Simulation summary

Task: estimate the DFT-PBEsol result for Au1 Ni1 Sn4 (P4/mmm, no. 123).
Answer: cell volume per atom 22.3 A^3/atom

Task: estimate the MACE-MPA-0 (machine-learned potential) result for Ca1 Co2 O6 (P-31m, no. 162) (remark: doubtful: it relaxed to a cell whose proportions differ from the given one's by over 8%).
Answer: softest optical mode frequency at q = 0 (negative if unstable) 124.3 1/cm

Task: estimate the DFT-r2SCAN result for Lu1 Na3 O3 (Pm-3m, no. 221).
Answer: effective mass of electrons 0.40 m_0

Task: estimate the DFT-PBEsol result for Cd3 Hg1 S4 (R3m, no. 160) (keeping the HgZn3S4 lattice) (remark: doubtful).
Answer: ε∞ (isotropic average) 7.354 and isotropically averaged refractive index n(λ → ∞) 2.712

Q: What does DFT (LDA) give for Cs3 Pd2 Rb1 Se3 Te1 (P1, no. 1) (remark: doubtful: it includes the strain energy of another functional's geometry)?
A: The energy relative to the composition-weighted average of Cs3RbPd2Te4 and Cs3RbPd2Se4 in their C2 forms is 8.264 meV/atom.

Q: What does MACE-MPA-0 (machine-learned potential) give for Ga4 N1 P2 Sb1 (P3m1, no. 156) (under uniaxial strain of -2% in the [1-100] direction)?
A: The softest optical mode frequency at q = 0 (negative if unstable) is 40.81 1/cm.

Q: What does DFT-r2SCAN give for Br1 Cl1 O4 Pb2 Sb2 (Amm2, no. 38) (uniaxially strained by +1.6% along [001], zero transverse strain) (remark: without LO-TO splitting)?
A: The highest phonon wavenumber at q = 0 (without LO–TO splitting) is 569 1/cm.

Task: estimate the SevenNet-0 (machine-learned potential) result for Al4 Ca1 Pb2 Pt2 Sr1 (Amm2, no. 38) (remark: doubtful: it relaxed to a cell whose proportions differ from the given one's by over 8%).
Answer: formation energy -0.61 eV atom⁻¹

Task: estimate the DFT-r2SCAN result for Cd2 Ge1 N4 Si1 (I-4, no. 82).
Answer: cell volume per atom 12.4 A^3/atom

Task: estimate the DFT (LDA) result for In3 Zr1 (I4/mmm, no. 139) (ε_biax = +1.2% in the (001) plane).
Answer: cell volume per atom 21.3 A^3/atom

Task: estimate the evGW0@r2SCAN result for Ba2CuNiO4 (C2/m) (-3% biaxial strain in the (001) plane).
Answer: calculated bandgap energy 2.17 eV

Task: estimate the GFN1-xTB (tight binding) result for Al2 As1 In2 P3 (R3m, no. 160) (ε_biax = +3% in the (0001) plane).
Answer: strain energy Es 14.71 meV/atom and average in-plane stress (σxx + σyy)/2 (tensile > 0) 3.173 GPa

Task: estimate the DFT-PBEsol result for Ta2Si (I4/mcm) (-1.2% biaxial strain in the (110) plane).
Answer: softest optical mode frequency at q = 0 (negative if unstable) 114.3 1/cm

Q: What does r2SCAN+rVV10 give for LaH2Br (R-3m)?
A: The cell volume per atom is 18.6 A^3/atom.

Task: estimate the DFT-HSE06 result for Zr3S4Te2 (P-3m1) (at 6 GPa).
Answer: calculated bandgap energy 0.00 eV

Q: What does optB88-vdW give for Ca2 Hf1 O6 Zr1 (C2/m, no. 12)?
A: The formation energy is -3.71 eV atom⁻¹.

Task: estimate the r2SCAN+D3(BJ)-ATM result for Al2 Se5 (I4/m, no. 87) (ε_biax = +0.5% in the (001) plane).
Answer: softest optical mode frequency at q = 0 (negative if unstable) 98.63 1/cm, ε∞ (isotropic average) 8.411, isotropically averaged refractive index n(λ → ∞) 2.900 and Δn (ne − no) -0.740

Task: estimate the DFT-r2SCAN result for Hf1 Pt4 Ta1 (Pmmm, no. 47).
Answer: elastic-constant Debye temperature TD 271.4 K

Q: What does DFT-PBEsol give for S8 Ti3 Zr1 (R-3m, no. 166) (external pressure of 6 GPa)?
A: The cell volume per atom is 17.8 A^3/atom.

Task: estimate the TASK result for Ga1 S1 (R-3m, no. 166) (under uniaxial strain of -1.5% in the [0001] direction).
Answer: calculated bandgap energy 2.52 eV
Measurements on Ga1 S1 (3-layer polytype, R-3m) find a band gap of 2.55 eV (film, room-temperature photoluminescence).

Task: estimate the MACE-MPA-0 (machine-learned potential) result for Ga1 Ir2 Ta1 (I4/mmm, no. 139).
Answer: softest optical mode frequency at q = 0 (negative if unstable) 98.44 1/cm

Q: What does r2SCAN-L give for L12 Pt3In?
A: The density of states N(E) averaged over approximately EF ± 0.2 eV is 0.784 states/eV per atom and the mean carrier speed at the Fermi energy is 3.912 10⁵ m/s.

Task: estimate the r2SCAN+SOC result for C3 Ta2 Ti1 V3 (P3m1, no. 156).
Answer: density of states N(E) averaged over approximately EF ± 0.2 eV 0.538 states/eV per atom

Task: estimate the SevenNet-0 (machine-learned potential) result for Al1 C1 Hf2 (R3m, no. 160) (remark: without LO-TO splitting).
Answer: highest phonon wavenumber at q = 0 (without LO–TO splitting) 536 1/cm